trigonal Se [P3221] by HSE06@PBE -> computed bandgap energy 1.00 eV [experimental value: band gap 1.8 eV (grey (trigonal))]
Pd-Cu-In compound PdCuIn4 [I422, no. 97] by MACE-MPA-0 (machine-learned potential) -> bulk elastic modulus 67 GPa
SnTe (tin telluride), two-dimensional structure, uniaxially strained in-plane by -0.75%, normal to a shortest lattice vector by PBEsol (remark: doubtful: the k-points may have missed a band edge, or a crossing of bands) -> VBM depth below vacuum 3.99 eV
TiRuTe [F-43m], +1.5% biaxial strain in the (111) plane by r2SCAN -> harmonic average of the effective mass of holes over crystal directions 0.522 m_0, strain energy 5.754 meV per atom, direction-averaged in-plane stress σip (positive for tension) 3.372 GPa
WMoSe4 (tungsten molybdenum selenide), two-dimensional structure, uniaxial strain of +2.25% parallel to the shortest primitive vector, no Poisson relaxation by PBEsol -> computed bandgap energy 1.47 eV
HfSi3C2Ge2 [Pm, no. 6] by PBE -> formation energy from the elements 0.01 eV/atom
HfTaN2 (hafnium tantalum nitride) [P-6m2, no. 187] by PW91 (remark: doubtful) -> avg. Fermi velocity vF 4.800 10⁵ m/s
cubic ReO3 [Pm-3m], at 10 GPa by PET-OMat-S (machine-learned potential) -> cell volume per atom 13.1 Å^3/atom [experimental value: ReO3 (Pm-3m) at ambient pressure: volume 13.02 Å³/atom (diffraction)]
rutile SnO2 [P42/mnm] by PBEsol -> Voigt–Reuss–Hill shear modulus 88.17 GPa, E_VRH 229.2 GPa, elastic constant C11 229.5 GPa, elastic constant C12 161.5 GPa, elastic constant C13 143.3 GPa [experimental value: shear modulus 101.8 GPa (cassiterite (rutile structure), 298 K, isotropic average), Young's modulus 263 GPa (298 K), C11 262 GPa (single crystal, ultrasonic pulse superposition), C12 177.2 GPa (single crystal), C13 155.5 GPa (cassiterite (rutile structure), 298 K)]
Hg2Zn6S7Se [P3m1, no. 156] by SevenNet-0 (machine-learned potential) -> formation energy from the elements -0.60 eV/atom
La2Mn2O7 (lanthanum manganese oxide) [Fd-3m, no. 227] by PBEsol -> magnetization M 0.55 μ_B/atom
B8N7P [Pm, no. 6], -1.6% [010] uniaxial strain by PBEsol -> distance from phosphorus to the furthest atom in its first coordination sphere 1.844 angstrom, average lateral strain 0.208 %
CoMn2ReO6 (cobalt manganese rhenium oxide) [P-1, no. 2] by PBE+U -> cell volume per atom 11.0 Å^3/atom
Mg2CdZnO4 (magnesium cadmium zinc oxide) [P3m1, no. 156], under an applied pressure of 6 GPa by PBEsol -> cell volume per atom 12.4 Å^3/atom
Ag-Cu-Sn compound Ag2CuSn [P3m1, no. 156], under an applied pressure of 5 GPa by r2SCAN -> cell volume per atom 17.2 Å^3/atom
Li4H3O3I [P2_1/m, no. 11] by MACE-MPA-0 (machine-learned potential) -> cell volume per atom 14.4 Å^3/atom